Simulation summary

According to a dielectric-dependent hybrid+SOC, β-Al0.5In0.25Ga1.25O3/β-Al1.25In0.5Ga0.25O3 on β-Ga2O3(−201) (remark: this method failed a lab check: barrier for holes) has a VBO (β-Al0.5In0.25Ga1.25O3 relative to β-Al1.25In0.5Ga0.25O3) of 0.0368 eV.
According to r2SCAN+rVV10, a TaAs (101) (I41md)/CdF2 (111) (Fm-3m) junction, lattice match 2 (remark: this method failed a lab check: work of separation) has an interfacial work of separation of 1.68 J m⁻².
According to r2SCAN+rVV10, an Al (111) (Fm-3m)/BaSnF6 (10-10) (R-3) junction, lattice match 4 (remark: this method failed a lab check: work of separation) has an interfacial work of separation of 0.238 J m⁻².
At the r2SCAN+rVV10 level, Ta(110) on Sr-ended SrHfO3(010) (orthorhombic perovskite structure) shows an interfacial distance of 2.46 Å.
According to r2SCAN+rVV10, a Zr3Al3C5 (0001) (P63/mmc)/BAs (110) (F-43m) junction, lattice match 3 (remark: this method failed a lab check: work of separation) has an interfacial work of separation of 2.09 J m⁻².
According to HSE, perovskite strontium tantalum oxynitride (I4/mcm) has a calculated smallest direct gap of 2.05 eV and a calculated band gap including spin-orbit coupling of 1.93 eV. Experiment gives it an optical gap of 2.2 eV (perovskite, diffuse reflectance) and a band gap of 2.1 eV (tetragonal perovskite, powder, diffuse reflectance).
According to r2SCAN+rVV10, a TbHg (100) (Pm-3m)/ZnSe (110) (F-43m) junction, lattice match 2 (remark: this method failed a lab check: work of separation) has an interfacial work of separation of 2.09 J m⁻².
According to r2SCAN+rVV10, a ZnS (100) (F-43m)/GdScO3 (100) (Pnma) junction, lattice match 2 has an interfacial work of separation of 0.939 J m⁻², a minimum interfacial distance of 1.95 Å and a dipole-induced potential shift at the interface of 1.06 eV.
At the r2SCAN+rVV10 level, a TaS2 (0001) (P63/mmc)/TiAl (110) (P4/mmm) junction, lattice match 2 shows an interfacial work of separation of 2.06 J m⁻², a minimum interfacial distance of 2.40 Å and a work function difference (TaS2 minus TiAl) of 1.91 eV.
According to r2SCAN+rVV10, a Ta (100) (Im-3m)/GeTe (11-20) (R3m) junction, lattice match 2 has a minimum interfacial distance of 2.61 Å and a dipole-induced potential shift at the interface of -1.18 eV.
According to r²SCAN, Ta6C2N (Pbcn) has a bulk elastic modulus of 288 GPa.
At the r2SCAN+rVV10 with HSE06 band edges level, TbHg (100) (Pm-3m) on CdO (100) (Fm-3m) (remark: this method failed a lab check: a barrier's change between two metals on one substrate; 4f levels left out) shows an n-type SBH of -1.25 eV and a p-type SBH of 2.13 eV.
At the r2SCAN+rVV10 level, a Co (0001) (P63/mmc)/TaC (100) (Fm-3m) junction shows an interfacial work of separation of 3.20 J m⁻², a minimum interfacial distance of 2.12 Å and a work function difference (Co minus TaC) of 1.35 eV.
At the r2SCAN+rVV10 level, the interface between V (110) and TiN (001) shows an interfacial work of separation of 3.58 J m⁻², a work of adhesion W_ad (at most 2γ_metal) of 3.58 J m⁻², an angle of contact of 77.0 ° and an interfacial distance of 1.89 Å.
According to r2SCAN+rVV10, Im-3m Mo(110) on P4/nmm CuMnAs(001) has an interfacial work of separation of 4.47 J m⁻², a minimum interfacial distance of 2.58 Å and a work function difference (Mo minus CuMnAs) of -0.0344 eV.
At the r2SCAN+rVV10 level, a Pt (110) (Fm-3m)/Li3Sb (110) (Fm-3m) junction, lattice match 3 shows a minimum interfacial distance of 2.45 Å and a dipole-induced potential shift at the interface of 1.29 eV.
According to r2SCAN+rVV10 with HSE06 band edges, the 1L-MoTe2/Ru (0001) interface (remark: this method failed a lab check: a barrier's change between two contacts, against spectra) has an n-type SBH of 0.736 eV and a p-type SBH of 0.639 eV.
At the r2SCAN+rVV10 with HSE06 band edges level, Fd-3m Si(111) on P-3m1 BaMg2Bi2(0001) shows a VBO (Si relative to BaMg2Bi2) of -0.174 eV and a CBO (Si relative to BaMg2Bi2) of 0.371 eV.
According to r2SCAN+rVV10 with HSE06 band edges, the 1L-SnS/TiS2 interface (remark: this method failed a lab check: a barrier's change between two contacts, against spectra) has an n-type SBH of 1.91 eV and a p-type SBH of 0.230 eV.
At the r2SCAN+rVV10 level, P63/mmc Zr(10-11) on C2/m TiO(20-1) shows an interfacial work of separation of 2.71 J m⁻², a minimum interfacial distance of 2.30 Å and a work function difference (Zr minus TiO) of 0.960 eV.
According to r2SCAN+rVV10 with HSE06 band edges, F-43m GaAs(100) on F-43m ZnSe(100), fit 2 has a VBO (GaAs relative to ZnSe) of 0.613 eV and a CBO (GaAs relative to ZnSe) of -0.423 eV. In experiments on the interface of GaAs with ZnSe, the valence band offset is 0.96 eV (in size, ZnSe deposited on GaAs at 300 C). In experiments on the interface of ZnSe with GaAs, the conduction band offset is 0.75 eV (in size, (001) face, ZnSe on GaAs(001), Se-rich interface, photoemission).
According to r2SCAN+rVV10, a Pt (111) (Fm-3m)/MgTiO3 (0001) (R-3) junction, lattice match 3 (remark: this method failed a lab check: work of separation) has an interfacial work of separation of 0.943 J m⁻².
According to a dielectric-dependent hybrid+SOC, the β-In0.25Al0.75GaO3–β-In0.5Al1.5O3 heterointerface, coherently strained to (−201)-oriented β-In0.25Al0.75GaO3 (remark: this method failed a lab check: barrier for holes) has a VBO (β-In0.25Al0.75GaO3 relative to β-In0.5Al1.5O3) of 0.102 eV.
According to r²SCAN, Ba on In2AsP(110) has an interfacial energy γ of -2.30 J m⁻².
At the r2SCAN+rVV10 with HSE06 band edges level, NbRh3 (100) (Pm-3m) on Mg3Sb2 (0001) (P-3m1) (remark: this method failed a lab check: a barrier's change between two metals on one substrate) shows an n-type SBH of -0.417 eV and a p-type SBH of 0.934 eV.
According to r2SCAN+rVV10, a SrO (100) (Fm-3m)/BaO (100) (Fm-3m) junction, lattice match 2 has an interfacial work of separation of 0.352 J m⁻², a minimum interfacial distance of 2.97 Å and a dipole-induced potential shift at the interface of -0.103 eV.
According to r2SCAN+rVV10 with HSE06 band edges, P63/mmc Ti(10-10) on Fm-3m CaO(100) (remark: this method failed a lab check: a barrier's change between two metals on one substrate) has an n-type SBH of 0.767 eV and a p-type SBH of 4.55 eV.
At the r2SCAN+rVV10 level, a HgCdTe2 (001) (P-4m2) [zincblende (100)]/HfO2 (11-1) (P21/c) junction shows an interfacial work of separation of 0.369 J m⁻², a minimum interfacial distance of 2.44 Å and a dipole-induced potential shift at the interface of 0.0530 eV.
At the r2SCAN+rVV10 level, monolayer BiOI on RuO2(110) shows an unrelaxed separation energy per unit area of 0.415 J m⁻², an interlayer distance of 2.35 Å, a work function Φ of the contact of 5.49 eV and a sheet-induced vacuum level shift of -0.442 eV.
At the r2SCAN+rVV10 level, a KNbO3 (010) (Amm2)/LaTaO4 (100) (P21/c) junction shows an interfacial work of separation of 1.09 J m⁻², a minimum interfacial distance of 2.49 Å and a dipole-induced potential shift at the interface of -0.0931 eV.
At the r2SCAN+rVV10 level, a ScSb (100) (Fm-3m)/CaO (100) (Fm-3m) junction shows a minimum interfacial distance of 1.98 Å and a dipole-induced potential shift at the interface of 2.39 eV.
At the r2SCAN+rVV10 with HSE06 band edges level, Fm-3m KF(100) on P2/c GdTaO4(001) (remark: 4f levels left out) shows a VBO (KF relative to GdTaO4) of -1.68 eV and a CBO (KF relative to GdTaO4) of 1.11 eV.